Calculated properties

* Al2CS (space group P3m1), (11-20) surface, 5.2 Å film: HSE06@PBE ionisation energy 5.04 eV
* trigonal SnGe2 (space group P-3m1): SCAN electronic DOS in a window of about ±0.4 eV centered on the Fermi energy 0.065 states/eV per atom
* BN (space group I-4m2), neutral B-on-N antisite, under -2% of biaxial strain in the (001) plane, 32-atom cell, N-rich: DFT-LDA (remark: doubtful: it includes the strain energy of another functional's geometry) defect formation energy 11.64 eV
* orthorhombic cesium strontium bromide (space group Pnma), (001) slab, 8.1 Å thick film: HSE06@PBE theoretical band gap 5.30 eV
* trigonal GeBi2Sb2S7 (space group P3m1), H_i (q = 0), 36 atoms per supercell: HSE06 hybrid DFT theoretical largest Eg near the Fermi energy 0.693 eV, theoretical energy separation between the highest filled and lowest empty states 0.000 eV
* rhombohedral Al3InO6 (space group R3), Ge_Al (site 2 of 3), 1/12 substitution: DFT (PBEsol) length of lattice vector a 4.990 Å, unit cell dimension c 13.48 Å, average distance from the dopant site to its 6 nearest neighbors 2.076 Å, relative change in mean atomic volume 2.261 %
* alpha-iron, (110) slab, 13.8 Å thick film: r2SCAN meta-GGA surface energy per unit area 2.52 J/m² [observed: Fe (Im-3m): mean surface energy = 2.1 J/m² (generally measured just below the melting point)]
* MgZn2O3 (space group P3m1), neutral O vacancy (next to 4 Zn), under +0.75% of biaxial strain in the (0001) plane ({111} on the underlying cubic axes), 24-atom cell, from the pure elements: MACE-MPA-0+D3(BJ) (machine-learned potential) defect formation energy 4.48 eV
* cubic Zn4Te3Se (space group P-43m): PBEsol+D3(BJ) E_form -0.22 eV per atom
* monoclinic W2MoS6 (space group Cm), nanosheet, 2-layer stack: SCAN theoretical Eg^dir 1.343 eV
* cubic Mg3Pd (space group Pm-3m), (111) slab, 12.0 Å thick film: EAM (force field) surface energy per unit area 0.57 J/m²
* monoclinic As2SSeCl2 (space group P2_1/m): DFT-LDA (remark: doubtful: it includes the strain energy of another functional's geometry) E_form -0.51 eV per atom
* ZrC, (110) film, about 8 Å thick: DFT (PBEsol) work function Φ 3.56 eV
* Mg2STe (space group Pmn21): DFT (PBEsol) crystallographic density Dx 3.170 g/cm^3, mean nearest-neighbour (NN) spacing 2.531 Å, length of lattice vector a 4.257 Å, unit cell dimension b 7.526 Å, unit cell dimension c 6.809 Å, mean interatomic distance between sulfur and its 4 nearest neighbouring atoms 2.486 Å
* orthorhombic tin(II) sulfide (space group Pnma): DFT (PBEsol) V/N 23.5 Å3/atom [observed: volume = 24.54 Å³/atom (diffraction)]
* orthorhombic AgW2 (space group Fmmm): r2SCAN+rVV10 V/N 16.0 Å3/atom
* triclinic MoTe4Br (space group P-1), nanosheet, 2-layer stack: DFT (PBE) ionisation energy 4.93 eV
* CdZn3S3Se (space group P3m1), neutral Se-on-S antisite (next to 3 Cd and 1 Zn), under +3% of biaxial strain in the (0001) plane (on the ordered crystal's own axes), 32-atom cell, from the pure elements: DFT (PBEsol) defect formation energy 0.31 eV
* CuGaAl (space group F-43m), (110) surface, 8.1 Å film: DFT-LDA work function Φ 4.88 eV
* Ta3Ge2Si4 (space group C222): rSCAN (remark: doubtful: it includes the strain energy of another functional's geometry) E_form -0.35 eV per atom
* tetragonal TiHfN2 (space group P4/mmm), (110) slab, 8.8 Å thick film: DFT (PBEsol) surface energy per unit area 1.58 J/m²
* orthorhombic CuNa2O2 (space group Immm), (010) slab, 6.8 Å thick film: DFT (PBE) highest spin moment of any atom 0.479 μ_B
* monoclinic Al6As3SbP2 (space group Cm), V_Al (q = 0) (site 1 of 4), 36 atoms per supercell: DFT (PBEsol) average outward breathing displacement of the defect's nearest neighbours 0.000 Å, largest displacement of a host atom 0.771 Å
* tetragonal Zn2Na2AsSb (space group P4mm): revPBE (remark: doubtful: it includes the strain energy of another functional's geometry) E_form -0.33 eV per atom
* 1T-HfS2 (space group P-3m1), sheet, 2 layers: DFT-LDA EA 5.46 eV
* monoclinic Mo2W (space group C2/m), (010) slab, 6.6 Å thick film: r2SCAN meta-GGA electronic DOS in a window of about ±0.2 eV centered on the Fermi energy 0.898 states/eV per atom
* MnP-type PdSi (space group Pnma), (001) surface, 12.2 Å film: DFT (PBEsol) surface energy per unit area 1.81 J/m²
* α-mercurous molybdate, nanosheet, 1 layer thick: rev-vdW-DF2 (remark: doubtful) hole eff. mass (directional harmonic avg.) 0.813 m₀
* monoclinic Bi2Ir (space group P2_1/c): DFT (PBEsol) length of lattice vector a 6.901 Å, unit cell dimension b 6.807 Å, unit cell dimension c 6.997 Å, crystallographic density Dx 13.75 g/cm^3, mean nearest-neighbour (NN) spacing 2.713 Å, β angle of the conventional unit cell 116.3 degrees [observed: a = 6.901, b = 6.788, c = 6.962 Å (powder, cell quoted from ICSD 424397, on the paper's own axes)]
* CoNiCu2 (space group Pmmm), (110) surface, 8.1 Å film: r2SCAN meta-GGA (remark: doubtful: it includes the strain energy of another functional's geometry) surface energy per unit area 1.77 J/m²
* Ga2PSb, (11-20)-cut slab, thickness ~8 Å, Bi replacing the outermost Sb atoms: DFT (PBEsol) EA 3.59 eV
* trigonal MoNbTi2N4 (space group P-3m1): AM05 electronic DOS in a window of about ±0.4 eV centered on the Fermi energy 0.580 states/eV per atom